DFT results

Co₂HfSi₂ (space group No. 139), under 12 GPa pressure by PET-MAD-S 1.6 (machine-learned potential) -> mean atomic volume 12.4 Å³/atom
ordered GaSe₀.₅S₀.₅ (space group No. 186), (0001) plane strained biaxially by +1.5% by PBE+D3(BJ) (remark: doubtful) -> ε_∞ (isotropic average) 7.276, static refractive index n(0) averaged over directions 2.697 [lab value: unstrained GaSe0.5S0.5 (alloy, P63/mmc): electronic permittivity = 6.21 (single-oscillator fit of optical refractive index)]
ordered Sn₀.₂Si₀.₈C (space group No. 160), uniaxially strained by +3% along [112̄0] by DFT-PBEsol -> lattice parameter c 39.07 angstrom, crystallographic density D_x 4.157 g/cc, average distance from each atom to its closest neighbor 1.905 angstrom, shortest C–X distance (X in the first shell) 1.847 angstrom, longest C–neighbour distance in the first coordination sphere 2.061 angstrom, average transverse strain -0.504 %
HfGeTi₂O₈ (space group No. 25) by DFT (LDA) -> average electron effective mass 0.57 mₑ
AgCoAl (space group No. 160) by DFT-PBE -> mean atomic volume 14.5 Å³/atom
GaSbSe2Te, sheet, +1.5% biaxial strain in its plane by DFT-PBE (remark: doubtful) -> ionization energy 5.45 eV
TiMnO4 (space group Cmmm) by SevenNet-0 (machine-learned potential) -> lowest q = 0 optical phonon frequency ν_opt (minus sign if imaginary) 104.3 cm⁻¹
Zr₄Ti₃N₇ (space group No. 12), +2% biaxial strain parallel to (001), zero out-of-plane strain by DFT-PBEsol -> DOS within ~0.4 eV of E_F 0.391 states/eV per atom, E(ε) − E(0) 16.08 meV/atom, mean in-plane stress (negative in compression) 11.63 GPa
CuAu-I ordered In₀.₅Ga₀.₅As (space group No. 115), under 1.5 GPa pressure by DFT-PBEsol -> lowest q = 0 optical phonon frequency ν_opt (minus sign if imaginary) 52.50 cm⁻¹
ordered CdS₀.₇₅Se₀.₂₅ (space group No. 25), (001) plane strained biaxially by +1.6% by DFT-PBE (remark: without LO-TO splitting) -> highest optical phonon frequency at Γ 268 cm⁻¹
LiMg₇ (space group No. 187) by DFT-PBEsol -> DOS within ~0.2 eV of E_F 0.389 states/eV per atom
ordered W₀.₅Mo₀.₅S₁.₅Te₀.₅ (space group No. 156) by GW (G0W0 from LDA) -> calculated E_g 0.72 eV
YF3 (space group Pm-3m) by PET-OMAD-S (machine-learned potential) -> compression modulus 75 GPa
ordered LiTa₀.₅Nb₀.₅O₃ (space group No. 146) by DFT-PBE -> hole effective mass m_h* harmonically averaged over directions 2.125 mₑ
CoIr (space group No. 166), in the CoFe lattice by DFT-PBEsol (remark: doubtful) -> magnetic moment per atom 0.39 μB per atom
Sb₅Ga₂N₇ (space group No. 160) by DFT-PBEsol -> crystallographic density D_x 5.721 g/cc, average distance from each atom to its closest neighbor 2.071 angstrom, unit-cell parameter a 3.231 angstrom, lattice parameter c 81.50 angstrom, mean distance between the antimony site and the 4 closest atoms 2.418 angstrom